NbKTeO<sub>6</sub> in P-31c, no. 163, (0001) surface plane by DFT-r2SCAN -> surface energy 0.31 J/m²
AuAsO<sub>4</sub> in C2/c, no. 15 by DFT-r2SCAN -> depth of the self-trapped hole's level 0.56 eV, hole self-trapping energy 0.158 eV
lithium chloride (LiCl) in P6<sub>3</sub>mc, no. 186 by DFT-HSE06 -> calculated band gap 7.40 eV [lab value: LiCl (Fm-3m): band gap = 9.4 eV]
Sn<sub>6</sub>SiO<sub>8</sub> in F-43m, no. 216 by DFT-r2SCAN -> net moment 0.00 μB per atom
Zn<sub>4</sub>Cr<sub>3</sub>TiP<sub>8</sub>O<sub>28</sub> in P1, no. 1 by r2SCAN+U -> density 3.94 g/cm³, energy above competing phases 56 meV/atom
MnO$_{48}$W$_{7}$Y$_{16}$ in #1 by DFT-r2SCAN -> bulk modulus 145 GPa
Al<sub>2</sub>CoFe<sub>4</sub> in R-3m, no. 166, (10-17) surface plane by DFT-r2SCAN -> surface energy 2.21 J/m²
VMg<sub>4</sub>O<sub>5</sub> in I4/m, no. 87, (001) surface plane by DFT-r2SCAN (remark: on (001), next to V) -> barrier to splitting adsorbed H2 in r2SCAN 0.92 eV, barrier to splitting gaseous H2 in r2SCAN 0.573 eV, energy of H2's fragments side by side in r2SCAN 0.41 eV, transition-state energy for splitting H2 in r2SCAN 0.57 eV
Ba(C<sub>2</sub>H<sub>2</sub>O<sub>4</sub>)(C<sub>2</sub>O<sub>4</sub>)·2H<sub>2</sub>O in C2/c, no. 15 by DFT-r2SCAN -> bulk modulus 30 GPa
Au<sub>3</sub>Zr<sub>2</sub> in P4/nmm, no. 129, (110) surface plane by DFT-PBEsol -> work function 4.32 eV
NdSb<sub>3</sub>Se<sub>6</sub> in P2<sub>1</sub>/m, no. 11, start: r²SCAN by GW (G₀W₀@r2SCAN) (remark: 4f levels left out) -> calculated band gap 1.22 eV
Cu<sub>2</sub>OsHf<sub>3</sub> in P-3m1, no. 164, (10-13) surface plane by DFT-PBEsol -> surface energy 2.11 J/m²
Na3GdI3Br3 in R3 by r2SCAN+rVV10 -> energy of formation -1.69 eV per atom
molybdenum sulfide selenide (MoSeS) in P-3m1, no. 164, Fe<sub>Mo</sub> center by the study of a defect in HSE06 (with r2SCAN+rVV10's lattice and size correction) -> defect's acceptor level by HSE06, above the valence-band top 0.56 eV, defect's deepest level by HSE06, from the nearer band edge 0.56 eV
ZB indium arsenide, Na<sub>In</sub> center by the study of a defect (r2SCAN+rVV10, against HSE06's band edges) -> defect's formation energy in mid-gap, under the growth that favours it 2.36 eV
Zr<sub>4</sub>Ca<sub>3</sub>BaO<sub>12</sub> in P4/mmm, no. 123 by DFT-r2SCAN -> energy of formation -3.45 eV per atom